The (110) surface of zinc-blende SiGe in F-43m (5.9 Å film, hydrogen-capped) was studied in r²SCAN, where its ionization potential (IP) equals 4.84 eV.
Within PBE0@PBE, the chalcopyrite MgSiN₂(110) surface (9.8-Å-thick slab) is found to have an ionization potential (IP) of 6.64 eV.
Within r²SCAN+D3(BJ), a nanosheet of Sn₃ZnO₄ in #25 (3-layer-thick film) (remark: doubtful) is found to have an ionization potential (IP) of 3.78 eV.
Within r²SCAN, the R8 Si(11-20) surface in #148 (H-terminated 11.7 Å slab) is found to have an ionization potential (IP) of 4.64 eV.
Within HSE, the KCdSb(100) surface in #129 (19.2-Å-thick slab) is found to have an ionization potential (IP) of 3.56 eV.
the Ga₃PAs₂(10-10) surface in #186 (6.8-Å-thick slab) was studied in PBE+D3, where its ionization potential (IP) equals 4.91 eV.
A nanosheet of SnSb₂Te₄ was studied in GGA-PBE, where its ionization potential (IP) equals 4.95 eV.
Within vdW-DF2, a nanosheet of WMoO₆ in #31 (2-layer-thick film) is found to have an ionization potential (IP) of 8.88 eV.
The (100) surface of Cd5S4Se in Imm2 (4.2 Å film) was studied in GGA-PBE, where its ionization potential (IP) equals 5.89 eV.
the ZrS₂(100) surface in #29 (6.4-Å-thick slab) was studied in optB88-vdW, where its ionization potential (IP) equals 4.69 eV. As measured, ZrS2 (P-3m1) has an ionisation energy of 6.9 eV (single crystal, (001) face, photoemission threshold).
The (11-20) surface of TlNaF2 in R-3m (7.0 Å film) was studied in HSE06@PBE, where its ionization potential (IP) equals 6.15 eV.
Within GGA-PBE, the (001) surface of galena (PbS) in Fm-3m (5.9 Å film) is found to have an ionization potential (IP) of 4.47 eV. Measurements on PbS (Fm-3m) find an ionisation energy of 5 eV (photoemission threshold).